First-principles data

Cs (Fm-3m) / vdW-DF-cx / cell volume per atom: 110.6 Å^3/atom [experiment: Cs (Im-3m): volume = 111.66 Å³/atom (78 K, diffraction)]
EuCd2P2 (P-3m1) / BLYP / cell volume per atom: 25.1 Å^3/atom
fcc Ca (Fm-3m) / optB88-vdW / cell volume per atom: 40.3 Å^3/atom [experiment: volume = 43.63 Å³/atom (299 K, diffraction)]
Na3MoO4Cl (P4/nmm) / PBE+D3 / cell volume per atom: 16.5 Å^3/atom [experiment: volume = 16.66 Å³/atom (296 K, diffraction)]
alpha-USi2 / DFT (PBE) / cell volume per atom: 18.1 Å^3/atom [experiment: volume = 18.14 Å³/atom (diffraction)]
delta-NbN / PET-OMATPES (a learned potential that was trained on r2SCAN), at its own relaxed structure and not DFT's / cell volume per atom: 11.0 Å^3/atom [experiment: volume = 10.57 Å³/atom (diffraction)]
ErSi (Cmcm) / vdW-DF3-opt2 / cell volume per atom: 20.6 Å^3/atom [experiment: volume = 20.52 Å³/atom (diffraction)]
Li2SO4·H2O (P21) / r2SCAN meta-GGA / cell volume per atom: 10.2 Å^3/atom [experiment: volume = 10.33 Å³/atom (diffraction)]
alpha-WB / B3LYP / cell volume per atom: 10.6 Å^3/atom [experiment: volume = 10.27 Å³/atom (diffraction)]
Ba3Ta2Se9 (P21/c) / BLYP (remark: it relaxed far from the starting structure) / cell volume per atom: 34.6 Å^3/atom [experiment: volume = 28.37 Å³/atom (273 K, diffraction)]
spinel Ag2WO4 / B3LYP / cell volume per atom: 15.6 Å^3/atom
BaSn5 (P6/mmm) / rev-vdW-DF2 / cell volume per atom: 30.1 Å^3/atom
PbF2 (Fm-3m) / PBE0 / cell volume per atom: 17.6 Å^3/atom [experiment: volume = 17.38 Å³/atom (diffraction)]
NaAlGe (P4/nmm) / BLYP / cell volume per atom: 22.7 Å^3/atom [experiment: volume = 21.46 Å³/atom (diffraction)]
cyclohexasulfur (S) / OFR2 / cell volume per atom: 23.7 Å^3/atom [experiment: volume = 23.56 Å³/atom (183 K, diffraction)]
CsNbB2O6 (Pmn21) / r2SCAN+D4 / cell volume per atom: 14.6 Å^3/atom [experiment: volume = 14.58 Å³/atom (diffraction)]
cubic Laves phase LaIr2 / PET-OMat (a learned potential that was trained on PBE), at its own relaxed structure and not DFT's / cell volume per atom: 19.3 Å^3/atom [experiment: volume = 18.92 Å³/atom (diffraction)]
CoF2 (P42/mnm) / r2SCAN-L / cell volume per atom: 11.7 Å^3/atom [experiment: volume = 11.68 Å³/atom (293 K, diffraction)]
MnV2O4 (Fd-3m) / HSE06 hybrid DFT / cell volume per atom: 11.0 Å^3/atom [experiment: volume = 11.04 Å³/atom (diffraction)]
KEuGeS4 (P21) / vdW-DF2 / cell volume per atom: 28.2 Å^3/atom [experiment: volume = 25.33 Å³/atom (167 K, diffraction)]
Ta4AlC3 (P63/mmc) / r2SCAN meta-GGA / cell volume per atom: 12.7 Å^3/atom [experiment: volume = 12.64 Å³/atom (293 K, diffraction)]
KPb2Cl5 (P21/c) / r2SCANh (remark: it relaxed far from the starting structure) / cell volume per atom: 27.8 Å^3/atom [experiment: volume = 27.44 Å³/atom (diffraction)]
DyCuGe (P63mc) / MS2 / cell volume per atom: 18.1 Å^3/atom
monoclinic ZrO2 (P21/c) / BLYP / cell volume per atom: 12.4 Å^3/atom [experiment: volume = 11.74 Å³/atom (diffraction)]
ScNi2 (Fd-3m) / PBE+D3 / cell volume per atom: 13.2 Å^3/atom [experiment: volume = 13.84 Å³/atom (diffraction)]
C14 ScFe2 (P63/mmc) / r2SCAN+D3 / cell volume per atom: 14.3 Å^3/atom [experiment: ScFe2 (Fd-3m): volume = 14.53 Å³/atom (diffraction)]
CuSO4·5H2O (P-1) / HSE06+D3 / cell volume per atom: 8.4 Å^3/atom [experiment: volume = 8.72 Å³/atom (diffraction)]
A15 Mo3Al / DFT (PBE) / cell volume per atom: 15.3 Å^3/atom
TlPbI3 (Cmcm) / vdW-DF3-opt2 / cell volume per atom: 40.6 Å^3/atom [experiment: volume = 40.81 Å³/atom (diffraction)]
cotunnite-type PbBr2 (Pnma) / HSE06+D3 / cell volume per atom: 29.4 Å^3/atom [experiment: volume = 30.34 Å³/atom (diffraction)]
Lu2O3 (Ia-3) / DFT (PBE) / cell volume per atom: 14.2 Å^3/atom [experiment: volume = 14.04 Å³/atom (diffraction)]
zinc-blende InSb (F-43m) / DFT-LDA / cell volume per atom: 33.5 Å^3/atom [experiment: volume = 34.12 Å³/atom (diffraction)]